DFT results

Li₂SeO₄·H₂O (P1)
functional: r2SCAN
V/N: 11.1 Å³ per atom
lab value: Li2H2SeO5 (P21): volume = 11.30 Å³/atom (293 K, diffraction)

V4Be2C5 (P-3m1)
functional: r2SCAN
ρ: 5.12 g/cc
signed distance to the hull of all other phases (positive above): 68 meV per atom
cohesive energy per atom: 6.30 eV/atom
total density of states (TDOS) at E_F: 0.26 per eV per atom